Within rigid-ion Morse (force field), MgO (#216) is found to have a V/N of 12.1 A^3/atom. In experiments on MgO (Fm-3m), the volume is 9.33 Å³/atom (298 K, diffraction). SnGeSi$_2$O$_8$ (#5) was studied in rigid-ion Morse (force field), where its V/N equals 19.5 A^3/atom.